Computed values

Compound	Symmetry	Method	Remark	Result	measured
trigonal SnPt3S8	P-3m1, no. 164	r2SCAN+D3(BJ)	-	crystal density 6.720 g/cm3; mean NN distance 2.406 angstrom; lattice parameter along the a axis 7.146 angstrom; unit-cell parameter c 5.366 angstrom; average distance from Sn to its 6 nearest neighbors 2.545 angstrom; average distance from Pt to its 6 nearest neighbors 2.394 angstrom	-
orthorhombic ordered BaPt2As0.75P0.25	C222, no. 21	DFT-r2SCAN	-	crystal density 8.985 g/cm3; mean NN distance 2.633 angstrom; lattice parameter along the a axis 7.417 angstrom; b lattice parameter 15.90 angstrom; unit-cell parameter c 7.414 angstrom; average distance from P to its 4 nearest neighbors 2.278 angstrom	-
Mg3Y2Lu2Co2	P2/m	DFT-r2SCAN	-	crystal density 5.727 g/cm3; mean NN distance 2.712 angstrom; lattice parameter along the a axis 7.453 angstrom; b lattice parameter 3.619 angstrom; unit-cell parameter c 8.204 angstrom; cell angle beta (conventional cell) 109.7 °	-
monoclinic ordered Ga0.4Al0.3In0.3P0.4Sb0.6	Cm, no. 8	DFT-r2SCAN	-	crystal density 4.778 g/cm3; mean NN distance 2.507 angstrom; lattice parameter along the a axis 34.85 angstrom; b lattice parameter 4.247 angstrom; unit-cell parameter c 7.338 angstrom; cell angle beta (conventional cell) 94.08 °	-
Sc4P3N	Pm-3m	DFT-r2SCAN	-	crystal density 3.470 g/cm3; mean NN distance 2.579 angstrom; lattice parameter along the a axis 5.158 angstrom; average distance from N to its 6 nearest neighbors 2.579 angstrom; average distance from P to its 6 nearest neighbors 2.579 angstrom	-
tetragonal Ba4MgCuGe4O14	P-4, no. 81	DFT-r2SCAN	-	crystal density 4.873 g/cm3; mean NN distance 1.922 angstrom; lattice parameter along the a axis 8.451 angstrom; unit-cell parameter c 5.494 angstrom; average distance from Cu to its 4 nearest neighbors 1.947 angstrom; average distance from Mg to its 4 nearest neighbors 1.959 angstrom	-
orthorhombic Mg3RuPd2In2Ge	Amm2, no. 38	DFT-r2SCAN	-	crystal density 7.205 g/cm3; mean NN distance 2.674 angstrom; lattice parameter along the a axis 3.249 angstrom; b lattice parameter 13.01 angstrom; unit-cell parameter c 7.514 angstrom; average distance from Ge to its 4 nearest neighbors 2.555 angstrom	-
monoclinic ordered Ba2PdTe0.25S0.75	C2/m, no. 12	DFT-HSE06	-	crystal density 5.143 g/cm3; mean NN distance 3.242 angstrom; lattice parameter along the a axis 13.12 angstrom; b lattice parameter 13.12 angstrom; unit-cell parameter c 9.269 angstrom; cell angle beta (conventional cell) 135.0 °	-
Sr4Ag	Fmmm	DFT-r2SCAN	-	crystal density 3.402 g/cm3; mean NN distance 3.664 angstrom; average distance from Ag to its 8 nearest neighbors 3.416 angstrom	-
tetragonal TaVP2O10	P4mm, no. 99	DFT-r2SCAN	-	crystal density 4.641 g/cm3; mean NN distance 1.573 angstrom; lattice parameter along the a axis 6.290 angstrom; unit-cell parameter c 4.104 angstrom; average distance from Ta to its 6 nearest neighbors 1.988 angstrom; average distance from V to its 6 nearest neighbors 1.947 angstrom	-
monoclinic Sn3GeCSi7	Cm, no. 8	DFT-PBEsol	-	crystal density 4.216 g/cm3; mean NN distance 2.277 angstrom; lattice parameter along the a axis 12.69 angstrom; b lattice parameter 3.865 angstrom; unit-cell parameter c 11.20 angstrom; cell angle beta (conventional cell) 114.0 °	-
InSbTe3	P2/m	r2SCAN+D3(BJ)	-	crystal density 6.449 g/cm3; mean NN distance 2.968 angstrom; lattice parameter along the a axis 7.354 angstrom; b lattice parameter 4.248 angstrom; unit-cell parameter c 10.50 angstrom; cell angle beta (conventional cell) 103.5 °	-
tetragonal AuCu4Mg4	I4/mmm, no. 139	DFT-r2SCAN	-	crystal density 6.587 g/cm3; mean NN distance 2.651 angstrom; lattice parameter along the a axis 8.606 angstrom; unit-cell parameter c 3.733 angstrom; average distance from Mg to its 12 nearest neighbors 2.826 angstrom	-
HfTi3Br10I2	Cm	r2SCAN+D3(BJ)	doubtful	crystal density 4.613 g/cm3; mean NN distance 2.613 angstrom; lattice parameter along the a axis 14.22 angstrom; b lattice parameter 11.52 angstrom; unit-cell parameter c 6.896 angstrom; cell angle beta (conventional cell) 118.8 °	-
monoclinic ordered Sc2PSe0.5S0.5	C2/c, no. 15	DFT-r2SCAN	-	crystal density 3.865 g/cm3; mean NN distance 2.600 angstrom; lattice parameter along the a axis 7.522 angstrom; b lattice parameter 15.17 angstrom; unit-cell parameter c 6.505 angstrom; cell angle beta (conventional cell) 125.3 °	-
monoclinic RbAg3Se2	C2/m, no. 12	DFT-HSE06	-	crystal density 6.094 g/cm3; mean NN distance 2.773 angstrom; lattice parameter along the a axis 16.82 angstrom; b lattice parameter 4.447 angstrom; unit-cell parameter c 9.070 angstrom; cell angle beta (conventional cell) 114.4 °	a = 16.654, b = 4.407, c = 8.854 Å (diffraction, on the paper's own axes)
Hf4ZrSc3Al12	P1	DFT-r2SCAN	-	crystal density 5.695 g/cm3; mean NN distance 2.727 angstrom; lattice parameter along the a axis 5.544 angstrom; b lattice parameter 7.468 angstrom; unit-cell parameter c 9.579 angstrom; average distance from Zr to its 13 nearest neighbors 3.104 angstrom	-
tetragonal Na5AsO4Te	P4/nmm, no. 129	DFT-HSE06	-	crystal density 2.854 g/cm3; mean NN distance 2.087 angstrom; lattice parameter along the a axis 7.450 angstrom; unit-cell parameter c 7.996 angstrom; average distance from As to its 4 nearest neighbors 1.689 angstrom	-
SnNi2S3	P-3m1	DFT-PBEsol	-	crystal density 5.614 g/cm3; mean NN distance 2.305 angstrom; lattice parameter along the a axis 6.759 angstrom; unit-cell parameter c 4.968 angstrom; average distance from S to its 3 nearest neighbors 2.247 angstrom	-
cubic Mg4Nb4FeRu3Ni4	P-43m, no. 215	DFT-r2SCAN	-	crystal density 7.689 g/cm3; mean NN distance 2.632 angstrom; lattice parameter along the a axis 6.123 angstrom; average distance from Ru to its 8 nearest neighbors 2.661 angstrom; average distance from Fe to its 8 nearest neighbors 2.621 angstrom	-
orthorhombic ZrCoNi5Si6	Cmm2, no. 35	DFT-PBEsol	-	crystal density 6.529 g/cm3; mean NN distance 2.362 angstrom; lattice parameter along the a axis 4.886 angstrom; b lattice parameter 8.469 angstrom; unit-cell parameter c 7.524 angstrom; average distance from Co to its 10 nearest neighbors 2.421 angstrom	-
CsRb2Au3SbAs	R3m	DFT-HSE06	-	crystal density 6.696 g/cm3; mean NN distance 2.973 angstrom; lattice parameter along the a axis 6.620 angstrom; unit-cell parameter c 21.39 angstrom; average distance from As to its 3 nearest neighbors 2.503 angstrom; average distance from Sb to its 3 nearest neighbors 2.651 angstrom	-
triclinic Bi4Sb2Se9	P-1, no. 2	HSE06+D3	-	crystal density 6.929 g/cm3; mean NN distance 2.805 angstrom; lattice parameter along the a axis 7.097 angstrom; b lattice parameter 7.100 angstrom; unit-cell parameter c 10.11 angstrom; average distance from Bi to its 6 nearest neighbors 2.946 angstrom	-
rhombohedral HfZr2Fe9	R-3m, no. 166	DFT-r2SCAN	-	crystal density 8.436 g/cm3; mean NN distance 2.545 angstrom; lattice parameter along the a axis 4.953 angstrom; unit-cell parameter c 24.00 angstrom; average distance from Fe to its 6 nearest neighbors 2.462 angstrom	-